Simulation summary

ZnMoO₄ (zinc molybdenum oxide) (P2/c), Mn-for-Zn substitution, substitution level 1/4
functional: hybrid DFT (HSE06)
calculated largest gap near EF: 2.413 eV
calculated occupied-unoccupied gap: 2.413 eV
net spin magnetic moment per cell: 5 μB
maximum local spin moment: 4.331 μB
expt.: undoped ZnMoO4 (wolframite, P2/c): band gap = 3.22 eV

NbV2Al (Fm-3m)
functional: DFT (r2SCAN)
calculated largest gap near EF: 0.709 eV
calculated occupied-unoccupied gap: 0.709 eV

NiAs-type BaO (P63/mmc)
functional: HISS
calculated largest gap near EF: 4.484 eV
calculated occupied-unoccupied gap: 4.484 eV
expt.: BaO (Fm-3m): band gap = 4.2 eV (single crystal)

InGa₃P₃Sb (Pmm2), neutral antisite Sb on the In sublattice, 32-atom supercell
functional: TM
calculated largest gap near EF: 0.279 eV
calculated occupied-unoccupied gap: 0.279 eV

Al₃P₂Sb (Imm2), neutral antisite Sb on the P sublattice, 54-atom supercell
functional: DSH
calculated largest gap near EF: 1.500 eV
calculated occupied-unoccupied gap: 1.500 eV

hexagonal digallium trisulfide, Co-for-Ga substitution (site 1 of 2), substitution level 1/12
functional: PBEsol0
remark: doubtful
calculated largest gap near EF: 1.942 eV
expt.: undoped Ga2S3 (Cc): band gap = 3.2 eV

CsKS (P4/nmm), neutral Cs vacancy, 24-atom supercell
functional: RS-DDH
remark: doubtful: the result may have an error that comes from the set-up or the analysis
calculated largest gap near EF: 3.587 eV

Na₂Ga₂O₂SSe (Pm), Pb-for-Na substitution (4-fold site), substitution level 1/8
functional: HISS
calculated largest gap near EF: 1.988 eV
calculated occupied-unoccupied gap: 1.384 eV
net spin magnetic moment per cell: 1 μB
maximum local spin moment: 0.284 μB

SrCaH₂B₅O₁₀Cl (P1), Al-for-B substitution (site 5 of 5), substitution level 1/10
functional: vdW-DF-cx
calculated largest gap near EF: 5.274 eV
calculated occupied-unoccupied gap: 5.274 eV

Lu2V2SeO7 (P1), middle pair
functional: hybrid DFT (HSE06)
calculated largest gap near EF: 2.467 eV
calculated occupied-unoccupied gap: 2.467 eV
defect pairing energy (negative when pairing is favourable): -1.617 eV

ZrGe₂N₄ (R3m)
functional: hybrid DFT (HSE06)
calculated largest gap near EF: 2.073 eV
calculated occupied-unoccupied gap: 2.073 eV

cubic Hf3N4 (I-43d), Ir substituting for Hf, 1 in 12
functional: PBE0-1/3
remark: doubtful
calculated largest gap near EF: 2.040 eV
expt.: undoped Hf3N4 (cubic Th3P4 type, I-43d): band gap = 1.8 eV (nearly direct; spectroscopy combined with theory, soft X-ray spectroscopy)

InTaO₄ (indium orthotantalate) (I4₁md), neutral O vacancy (next to 2 In and 1 Ta), 24-atom supercell
functional: MVS
calculated largest gap near EF: 2.222 eV
calculated occupied-unoccupied gap: 2.222 eV

alpha-TeO2 (P41212), V substituting for Te, 1 in 8
functional: LDA+U
remark: doubtful
calculated largest gap near EF: 1.843 eV
expt.: undoped TeO2 (P41212): band gap = 3.58 eV (powder, 295 K, diffuse reflectance)

Sr₃Sc₂O₆ (I4/mmm), Na-for-Sr substitution (8-fold site), substitution level 1/9
functional: hybrid DFT (HSE06)
remark: doubtful: a hybrid seldom loses a moment, so this one has probably kept a false state from its start
calculated largest gap near EF: 4.186 eV
calculated occupied-unoccupied gap: 0.000 eV
net spin magnetic moment per cell: 0.000 μB
maximum local spin moment: 0.000 μB

Zn₇S₅Se₂ (Imm2), neutral S vacancy (site 1 of 3), 28-atom supercell
functional: DSH
calculated largest gap near EF: 2.839 eV
calculated occupied-unoccupied gap: 2.839 eV

ordered ZnS₀.₇₅Te₀.₂₅ (R3m), neutral Zn interstitial, 48-atom supercell
functional: r²SCAN+SOC
calculated largest gap near EF: 0.590 eV
calculated occupied-unoccupied gap: 0.590 eV

SrGe₂ (strontium digermanide) (R3̄m), neutral Ge vacancy (site 2 of 2), 24-atom supercell
functional: PBEsol0
remark: doubtful
calculated largest gap near EF: 0.889 eV
calculated occupied-unoccupied gap: 0.889 eV

GaAl3P2Sb2 (Cm), Ge substituting for P (next to 2 Al and 2 Ga), 1 in 12
functional: hybrid DFT (HSE06)
calculated largest gap near EF: 1.192 eV
calculated occupied-unoccupied gap: 0.000 eV

Mg₂Cd₅ZnS₈ (Cm), neutral H at an interstitial site, 32-atom supercell
functional: WC
calculated largest gap near EF: 1.531 eV
calculated occupied-unoccupied gap: 0.000 eV

Ag₃SiF₇ (Cm), In-for-Si substitution, substitution level 1/4
functional: hybrid DFT (HSE06)
calculated largest gap near EF: 2.409 eV
calculated occupied-unoccupied gap: 0.040 eV
net spin magnetic moment per cell: 1 μB
maximum local spin moment: 0.248 μB

BaInTaO₅ (C2/c)
functional: MS0
calculated largest gap near EF: 3.087 eV
calculated occupied-unoccupied gap: 3.087 eV

AgInSeO₅ (C2/c), neutral O vacancy (3-fold site), 32-atom supercell
functional: vdW-DF3-opt1
calculated largest gap near EF: 1.266 eV
calculated occupied-unoccupied gap: 1.266 eV

In₄Ga₃As₇ (P1), neutral In vacancy (site 4 of 4), 28-atom supercell
functional: DFT (r2SCAN)
calculated largest gap near EF: 0.283 eV
calculated occupied-unoccupied gap: 0.000 eV